Computed values

Crystal	Symmetry	System	Theory	Result	experimental value
La3InB	Pm-3m, no. 221	-	r2SCAN	formation energy -0.27 eV per atom	-
LaZnGa3	I-4m2, no. 119	-	r2SCAN	resistivity at 300 K 31.1 μΩ cm	-
LaRhP	P63/mmc, no. 194	-	r2SCAN	calculated band gap 0.00 eV	LaRhP (I41md): band gap 0 eV (a metal, no gap)
CaTa3H6	P-4m2, no. 115	-	r2SCAN	formation energy -0.28 eV per atom	-
Cd2Nb2O7	Ima2, no. 46	-	r2SCAN	formation energy -2.35 eV per atom	-
Cs2NiI6	I4/mmm	-	r2SCAN	electronic permittivity 9.98	-
YAlC	Cmcm, no. 63	-	r2SCAN	volume 16.4 Å³ per atom	-
BaCu2Se2	Pnma	-	r²SCAN+rVV10	density-of-states mass of the electrons 0.51 mₑ; electron mass in the lightest direction 0.21 mₑ; electron mass in the heaviest direction 1.73 mₑ; electrons' distance to the next band at their edge 0.15 eV; density-of-states mass of the holes 0.77 mₑ; hole mass in the lightest direction 0.27 mₑ	-
AgMgCl3	R-3, no. 148	-	HSE06	calculated least direct gap 4.75 eV	-
TiNi2Ga2	I4/mmm, no. 139	-	PBE	volume 13.9 Å³ per atom	-
BiTaNF5	P21/m, no. 11	-	r2SCAN	net magnetic moment 0.00 μB per atom	-
CaIn4Pb4	I4/mmm, no. 139	-	r2SCAN	density 8.45 g/cm³; cohesive energy 2.67 eV/atom; states at Fermi level 0.475 per eV per atom	-
PtP2H2	Pbca	-	HSE06, on the structure from r²SCAN+rVV10	electronic permittivity in HSE06 8.68	-
CsAlTe2	C2/c, no. 15	-	r2SCAN	net magnetic moment 0.00 μB per atom	-
OsO2	P42/mnm, no. 136	-	rev-vdW-DF2	formation energy -1.04 eV per atom	formation enthalpy -294.7 kJ/mol, or -1.018 eV/atom (298 K, Kubaschewski thermochemical tables)
Li2BC	P-6m2, no. 187	-	r²SCAN+rVV10	net magnetic moment 0.00 μB per atom	-
CsScO2	Pna21, no. 33	gap: HSE06, wavelength: 589, thickness: 500	r²SCAN+rVV10	calculated Kane energy of the transition across the least direct gap 0.00 eV	-
Mg2Cd	Cmcm	-	linear response in PBEsol	electron-phonon coupling λ 0.28	-
B3AsP2	R3m, no. 160	-	r2SCAN	density-of-states mass of the electrons 2.561 mₑ; electron mass in the lightest direction 0.26 mₑ; electron mass in the heaviest direction 1.06 mₑ; electrons' distance to the next band at their edge 0.84 eV; density-of-states mass of the holes 0.68 mₑ; hole mass in the lightest direction 0.32 mₑ	-
CaZnSi2O6 clinopyroxene	-	-	r2SCAN	hole mass in the heaviest direction 6.90 mₑ; holes' distance to the next band at their edge 0.16 eV; electrons' least distance to the next band, among the states near their edge 2.21 eV; holes' least distance to the next band, among the states near their edge 0.00 eV; distance from the electrons' edge to the other spin's 0.00 eV; distance from the holes' edge to the other spin's 0.00 eV	-
CaLuNi	Pmmn, no. 59	-	r²SCAN, from the optical spectrum	plasma energy of the free electrons 3.18 eV	-
YbCuAl	P-62m, no. 189	-	PBEsol	rise of pressure for each kelvin at fixed volume and 300 K by PBEsol 3.43 MPa/K	-
Na2LiAlF6	Ibca, no. 73	-	r²SCAN+rVV10	calculated band gap 7.40 eV	-
YSc3Cu2	P4/mmm, no. 123	-	r2SCAN	volume 20.9 Å³ per atom	-
KInMo2O8	P-3m1, no. 164	-	HSE06	calculated band gap 5.68 eV	-
2H-BaNiO3	P63/mmc, no. 194	temperature: 300	Boltzmann equation in PET-MAD, on a structure that the potential relaxed and DFT didn't	share of the lattice thermal conductivity that is tunnelling between modes at 300 K by the Boltzmann equation in a learned potential 1 %; share of the heat-carrying phonons' scattering that is by four-phonon collisions at 300 K by the Boltzmann equation in a learned potential 11 %; free path beyond which half of the heat is carried at 300 K by the Boltzmann equation in a learned potential 26.9 nm	-
Cs3H(SH)2	C2/m, no. 12	gap: HSE06, wavelength: 589, thickness: 500	r²SCAN+rVV10 with independent particles and HSE06's gap, at long wavelengths	long-wave refractive index by independent particles 1.82; long-wave birefringence by independent particles 0.094	-
LiBaCl3	I4/mcm, no. 140	-	r2SCAN	formation energy -2.56 eV per atom	-
Na2MgHgP	P4/nmm, no. 129	-	r²SCAN+rVV10, from the optical spectrum	plasma energy of the free electrons 3.77 eV	-
Sn2S3	R-3, no. 148	-	r²SCAN+rVV10	formation energy -0.42 eV per atom	Sn2S3 (orthorhombic, Pnma): formation enthalpy -263.6 kJ/mol (298 K)
SrMg2In2	I4/mmm, no. 139	-	r²SCAN+rVV10	density 4.38 g/cm³; energy above competing phases -1 meV/atom; cohesive energy 2.55 eV/atom; states at Fermi level 0.53 per eV per atom	-
Ti3TlC	Pm-3m, no. 221	-	PBEsol	density 8.02 g/cm³; states at Fermi level 0.83 per eV per atom	-